Compound, Symmetry, Case, measured, Theory, Result
Ba₄B₁₁O₂₀F, No. 36, -, "a = 18.811, b = 10.715, c = 8.603 Å (296 K, diffraction, on the paper's own axes)", HSE, a 18.883 angstrom; b-axis length 10.774 angstrom; lattice parameter c 8.671 angstrom
Cu2ZnGeSe4, I-4, -, Cu2ZnGeSe4 (I-42m): volume = 21.73 Å³/atom (diffraction), GGA-PBE, average volume per atom 22.6 Å^3/atom
BaGd₂ZnO₅, No. 62, -, "a = 12.497, b = 5.776, c = 7.16 Å (diffraction, on the paper's own axes)", HSE, a 12.467 angstrom; b-axis length 5.762 angstrom; lattice parameter c 7.169 angstrom
marcasite ruthenium diphosphide, -, -, -, r2SCANh, enthalpy of formation -0.77 eV per atom
Ca₄PrO(BO₃)₃ (PrCOB), No. 8, -, -, BLYP, high-frequency dielectric constant ε_∞ 3.14
K₂Mn(SO₄)₂·2H₂O, No. 2, -, K2Mn(SO4)2(H2O)2 (phase not stated): formation enthalpy = -1.697 eV/atom (298 K), GGA-PBEsol, enthalpy of formation -1.55 eV per atom
TiOCl, Pmmn, -, -, r2SCAN+D4, G_iso 25.1 GPa; polycrystalline Young's modulus E 61.3 GPa; ν_iso 0.223; c11 83.6 GPa; c12 27.0 GPa; c13 15.3 GPa
rock-salt potassium bromide, No. 225, -, "C44 = 5.2 GPa (NaCl structure, single crystal, 77 K, adiabatic)", HSE, c33 32.7 GPa; c44 5.4 GPa; c66 5.4 GPa
zinc-blende InAs, F-43m, -, "zone-centre LO phonon = 30.2 meV, or 244 cm⁻¹ (300 K)", HSE, highest vibrational frequency at Γ including longitudinal-transverse optical splitting 236 cm^-1; Γ-point LO phonon wavenumber 236 cm^-1
1T-titanium disulphide, -, -, volume = 19.14 Å³/atom (diffraction), vdW-DF3-opt2, average volume per atom 18.6 Å^3/atom
BiPS₄ (bismuth tetrathiophosphate), No. 73, geometry optimized at the r²SCAN+rVV10 level, -, HSE06 with spin-orbit coupling, calculated minimum vertical gap between the valence and conduction bands 1.87 eV
AgSbO3, Fd-3m, -, "volume = 13.44 Å³/atom (298 K, diffraction)", DFT-LDA, average volume per atom 13.2 Å^3/atom